When SnGeSe4 in P-3m1, #164 is calculated with vdW-DF-C09, the E_f is -0.27 eV/atom.
We ran GGA-PBEsol on SrMnBi2 in I-4m2 and found that its calculated electronic band gap is 0.00 eV.
When Cd4SeSTe2 in P4/mmm is calculated with GGA-PBEsol, the E_f is -0.31 eV/atom.
When antiperovskite Gd3AlC is calculated with r²SCAN, the magnetic moment per atom is 4.25 μB/atom.
When Mg2CdZnSe4 in P4mm is calculated with MACE-MPA-0 (machine-learned potential), the atomic volume is 21.4 Å³ per atom.
We ran r²SCAN on the tantalum tungsten molybdenum carbide Ta2WMoC4 in Amm2, #38 (+1.5% biaxial strain in the (010) plane) and found that its d_max from C to its first coordination shell is 2.309 Å and its strain along the (010) plane normal is -0.509 %.
When VMo2GeSi5 in Cm, #8 is calculated with r²SCAN, the length of lattice vector a is 11.99 Å, the lattice parameter b is 4.520 Å, the c-axis length is 4.538 Å, the crystallographic density Dx is 6.275 g/cc, the mean nearest-neighbor separation is 2.565 Å and the conventional-cell β is 101.1 degrees.
We ran MS2 on Pb2GeGa5 in P3m1 and found that its DOS near EF (about ±0.2 eV) is 0.417 states/eV per atom.
We ran DFT-LDA on antifluorite K2Te (+4.5% shear strain between [001] and [110]) and found that its conduction-band effective mass is 0.28 m_0.
When In2Ga3AlP6 in P3m1 is calculated with GFN1-xTB (tight binding) (remark: without LO-TO splitting), the highest optical phonon frequency at Γ is 398 cm⁻¹.
When tetragonal Bi2Pd (+2.4% biaxial strain in the (001) plane) is calculated with r2SCAN+rVV10, the atomic volume is 25.0 Å³ per atom. Measurements on unstrained Bi2Pd (I4/mmm) find a volume of 24.46 Å³/atom (diffraction).
When HgNCl in P2_1/c, #14 (at 4 GPa) is calculated with GLLB-SC, the conduction-band effective mass is 0.42 m_0.